1. AlFeK2O4 [Pc]: r2SCAN+U theoretical bandgap energy 3.59 eV
2. BaBiNa [P-62m]: DD-r2SCANH with spin-orbit coupling bandgap difference (lowest direct − fundamental, DD-r2SCANH) 0.00 eV
3. ferroelectric H2O4PRb [Fdd2]: r²SCAN bulk modulus B 27 GPa
4. Ba3NiNb2O9 [P-3m1]: r2SCAN+U maximum local moment m_max 1.73 μB, J_s 0.00 T, energy change from FM to the most stable non-FM ordering -2 meV per magnetic atom [experimental value: ordered moment 1.81 μB (for Ni, 2 K, neutron powder diffraction), saturation moment per atom 0.1467 μB (polycrystal, in a saturating field, 1.4 K, high-field DC magnetization)]
5. half-Heusler LiCaAs [F-43m]: HSE06 total magnetic moment per atom 0.00 μB per atom
6. FeLiMnO3 [C222_1]: r²SCAN maximum local moment m_max 3.80 μB, J_s 0.00 T, energy change from FM to the most stable non-FM ordering -384 meV per magnetic atom
7. B2BeN2 [P6_3/mmc]: r²SCAN theoretical bandgap energy 0.00 eV
8. Ho5Ni3Be [C2/m]: r²SCAN E_hull (compound itself excluded from the hull) 29 meV/atom, D(E_F) 0.71 per eV per atom
9. NaY(CO3)2 [R3m]: HSE06 formation enthalpy -2.13 eV per atom
10. ClTl [Pm-3m]: r²SCAN high-frequency dielectric constant ε_∞ (r2SCAN) 5.11 [experimental value: electronic permittivity 5.1 (CsCl type, infrared reflectivity oscillator fit)]
11. NaScF4 [P3]: r²SCAN volume per atom 10.5 Å^3/atom [experimental value: NaScF4 (P31): volume 12.50 Å³/atom (293 K, diffraction)]
12. CuF6Ni2 [C2/m]: GGA-PBE maximum local moment m_max 1.55 μB, J_s 0.33 T
13. Cu2O5Y2 [P2_12_12]: r²SCAN theoretical density 5.39 g/cm^3, cohesive energy (E_coh) 5.82 eV per atom
14. HgRaSe2 [Pmc2_1]: r2SCAN+rVV10 formation enthalpy -1.30 eV per atom
15. AsITe [P3m1]: r2SCAN+rVV10 volume per atom 31.9 Å^3/atom
16. BiGeS4Tl [P2_1/c]: r2SCAN+rVV10 exothermicity of the O2 uptake reaction 4.36 eV per molecule, first-step O2 uptake by mass 5.2 %